r²SCAN run on PtTaSi (space group Pnma, orthorhombic) finished: cell parameter a = 6.434 Å, unit cell dimension b = 3.801 Å, c = 7.398 Å, ρ = 14.84 g/cm3, mean nearest-neighbour distance = 2.471 Å, shortest Pt–X distance (X in the first shell) = 2.381 Å; vs measured: a = 6.399, b = 3.815, c = 7.367 Å (powder XRD, on the paper's own axes)
r²SCAN run on ZnCa2Si (space group Fm-3m, cubic) finished: bulk modulus = 45 GPa
r2SCAN+rVV10 run on ordered IrIn0.2Al0.8 (space group P4/mmm, tetragonal) finished: mean density of states in a window of roughly ±0.2 eV centred on E_F = 0.227 states/eV per atom
HSE run on Zr3Se (space group Cmcm), +1.5% uniaxial strain along [010] finished: calculated electronic band gap = 0.00 eV
BEEF-vdW run on Ag4Si3 (space group I4mm, tetragonal) finished: mean density of states in a window of roughly ±0.2 eV centred on E_F = 0.363 states/eV per atom
HSE06+D3 run on In2O2ClBr (space group Pmm2) finished: CBM effective mass = 0.32 m_0
r2SCAN+D3(BJ) run on C6H6 (space group Pbca), +1.5% biaxial strain in the (010) plane finished: maximum first-shell H–neighbour separation r_max = 1.084 Å, ε_zz (z normal to the (010) plane) = -1.494 %
DFT-LDA run on C4H5NO4S (space group P-1, triclinic) finished: V/N = 9.1 Å3/atom; vs measured: volume 10.29 Å³/atom (150 K, diffraction)
HSE run on NbLuO4 (space group I4_1/amd, tetragonal) finished: E_onset (α = 10 μm⁻¹) = 6.655 eV, reflectance R at λ = 589 nm = 10.32 %, refractive index n (λ = 589 nm) = 1.947, absorption index k at 589 nm = 0.000, refractive index n (λ = 193 nm) = 2.603, absorption index k at 193 nm = 0.094
HSE03 run on H6VO3F3 (space group R3m, rhombohedral) finished: E_onset (α = 10 μm⁻¹) = 6.960 eV, reflectance R at λ = 589 nm = 3.699 %, refractive index n (λ = 589 nm) = 1.476, absorption index k at 589 nm = 0.000, refractive index n (λ = 193 nm) = 1.601, absorption index k at 193 nm = 0.001
HISS run on Al2NiS4 (space group C2/m, monoclinic) finished: calculated electronic band gap = 3.33 eV
GGA-PBEsol run on HgZn2Co3Zr3 (space group Amm2, orthorhombic), ε_biax = -4.5% in the (001) plane, all other strains zero finished: mean density of states in a window of roughly ±0.4 eV centred on E_F = 0.785 states/eV per atom, spin polarization around the Fermi energy = -1.39 %, maximum local spin moment = 0.182 μ_B, total energy per atom referenced to zero strain = 72.05 meV per atom, mean in-plane stress (negative in compression) = -18.50 GPa
r²SCAN run on Pb4Si7C (space group Pm, monoclinic) finished: ρ = 6.078 g/cm3, mean nearest-neighbour distance = 2.338 Å, cell parameter a = 8.955 Å, unit cell dimension b = 3.249 Å, c = 9.853 Å, conventional-cell β = 98.58 deg
r²SCAN run on RbUO3Cl (space group P21/m), +1% uniaxial strain along [100] finished: total energy per atom referenced to zero strain = 0.273 meV per atom, uniaxial tensile stress (negative in compression) = 0.404 GPa
r2SCAN+rVV10 run on CdCuNaS2 (space group P3m1, trigonal), under 4.5 GPa finished: calculated lowest direct bandgap = 0.678 eV
GGA-PBEsol run on GaNaO2 (space group P6_3/mmc, hexagonal) finished: ρ = 4.189 g/cm3, mean nearest-neighbour distance = 2.042 Å, cell parameter a = 3.027 Å, c = 12.46 Å, mean distance between the sodium site and the 2 closest atoms = 2.096 Å; vs measured: GaNaO2 (β-NaFeO2 type, Pna21): density 3.91 g/cm³
B3PW91 run on HgS (space group P3m1, trigonal) finished: calculated lowest direct bandgap = 0.427 eV; vs measured: HgS (P3121): band gap 2.0 eV (red form)
PET-OMAD-S (machine-learned potential) run on W3SiC (space group Cmcm, orthorhombic) finished: frequency of the lowest Γ-point optical mode (negative values denote imaginary frequencies) = 59.27 cm^-1
Stillinger-Weber (force field) run on Cd4Zn2S3Te3 (space group P3m1) (remark: without LO-TO splitting) finished: maximum zone-center phonon frequency (no LO-TO splitting) = 410 cm^-1
HSE run on CoNi (space group Pmma), at 10 GPa finished: net magnetization = 1.34 μB/atom; vs measured: Co0.5Ni0.5 (alloy, fcc, Fm-3m) at ambient pressure: saturation moment per atom 1.173 μB (298 K)
r²SCAN run on Sn7Se5Te2 (space group R-3m, rhombohedral) finished: V/N = 28.6 Å3/atom
PET-MAD-S 1.6 (machine-learned potential) run on WMo2Al8 (space group C2/m) finished: bulk modulus = 145 GPa
r²SCAN run on CrNa3Cl6 (space group P-31c, trigonal) (remark: without LO-TO splitting) finished: maximum zone-center phonon frequency (no LO-TO splitting) = 349 cm^-1
GFN1-xTB (tight binding) run on β-Si3N4, -1.6% [0001] uniaxial strain finished: V/N = 11.2 Å3/atom; vs measured: unstrained Si3N4 (P63/m): volume 10.40 Å³/atom (295 K, diffraction)
GGA-PBEsol run on MoMgF6 (space group P6_3/mmc, hexagonal) finished: mean density of states in a window of roughly ±0.4 eV centred on E_F = 0.420 states/eV per atom, spin polarization around the Fermi energy = 86.04 %, maximum local spin moment = 1.482 μ_B
r²SCAN run on Li2BaGeS4 (space group P-42_1m, tetragonal) finished: heat of formation = -1.05 eV atom⁻¹
r²SCAN run on Hf3VS4Te4 (space group P3m1, trigonal) (remark: doubtful: the cell's symmetry or starting geometry may have kept it from a lower structure) finished: mean density of states in a window of roughly ±0.4 eV centred on E_F = 0.322 states/eV per atom, spin polarization around the Fermi energy = 39.38 %, maximum local spin moment = 1.580 μ_B
r2SCAN+D3(BJ)-ATM run on C7H5Br2NO2 (space group P-1, triclinic), under 3 GPa (remark: doubtful) finished: reciprocal of the direction-averaged inverse hole effective mass = 2.325 m_0
GGA-PBEsol run on ZnNi2Pd (space group P4/mmm, tetragonal), with the lattice vectors of PdNi2Al finished: net magnetization = 0.27 μB/atom
GGA-PBEsol run on ordered MnIr2In0.5Al0.5 (space group P4/mmm, tetragonal) (remark: doubtful) finished: magnetocrystalline anisotropy energy E_MCA (positive favors an easy axis) = 1.195 meV per atom, uniaxial magnetocrystalline anisotropy constant K_u (positive for easy axis) = 13.43 MJ/m³
DFT-LDA run on K3SiBr7 (space group P4/mbm, tetragonal) (remark: doubtful) finished: reciprocal of the direction-averaged inverse hole effective mass = 1.157 m_0
DFT-LDA run on TiCoIrAl (space group P4222), on the lattice of TiCoNiAl finished: mean density of states in a window of roughly ±0.4 eV centred on E_F = 0.731 states/eV per atom, maximum local spin moment = 0.000 μ_B